Computed values

S4Se2Sn3 [#156] (+1.2% biaxial strain in the (0001) plane) was studied in DFT (LDA), where its calculated band gap equals 0.64 eV.
Within MS2, As2Ge2Te5 [#164] (-2% biaxial strain in the (0001) plane) is found to have a calculated band gap of 0.19 eV.
Within DFT (LDA), MoReS4 [#160] (at 6 GPa) is found to have a calculated band gap of 0.00 eV.
Within DFT (LDA), 1T-Se2Sn [#164] (+2% uniaxial strain along [1-100]) (remark: doubtful: the gap is so narrow that the bands may be crossed or inverted) is found to have a calculated band gap of 0.08 eV. Measurements on unstrained Se2Sn (P-3m1) find a band gap of 1.2 eV (300 K, optical absorption).
Within r2SCAN+D3(BJ), zinc-blende GaP [F-43m] is found to have a calculated band gap of 1.89 eV. Experiment gives it a band gap of 2.26 eV (zinc blende, indirect).
C6Si5Sn [#156] (+2.4% uniaxial strain along [0001]) was studied in PBE+D3, where its calculated band gap equals 0.71 eV.
Within DFT-PBE, Au3NaO2 [#164] is found to have a calculated band gap of 1.37 eV.
Within GW (G0W0 from LDA), Mo2SSe2Te [#156] (+1% biaxial strain in the (0001) plane) (remark: doubtful) is found to have a calculated band gap of 0.66 eV.
Bi2Te3 [R-3m] (-0.8% biaxial strain in the (0001) plane) was studied in PBE+D3(BJ), where its calculated band gap equals 0.30 eV. Measurements on unstrained Bi2Te3 (R-3m) find a band gap of 0.13 eV (298 K).
ordered In0.5Al0.5As [#156] was studied in DFT (r2SCAN), where its calculated band gap equals 1.08 eV.
Within DFT-PBEsol, AlGa4In2N7 [#44] is found to have a calculated band gap of 0.81 eV.
Within GW (G0W0 from LDA), CuAu-ordered GaP0.5As0.5 is found to have a calculated band gap of 1.30 eV. In the lab, GaP0.5As0.5 (alloy, F-43m) shows a band gap of 2.05 eV.
Within DFT (r2SCAN), D03-ordered AlFe3 (at 5 GPa) is found to have a calculated band gap of 0.00 eV. In the lab, AlFe3 (Fm-3m) at ambient pressure shows a band gap of 0 eV (metallic, no gap).
CaO6SrTiZr [#113] was studied in r2SCANh, where its calculated band gap equals 3.44 eV.
Within vdW-DF2, Li4SiGeO6 [Cm] (+2.4% uniaxial strain along [001]) is found to have a calculated band gap of 3.57 eV.
Ni3Pt [#65] was studied in WC, where its calculated band gap equals 0.00 eV.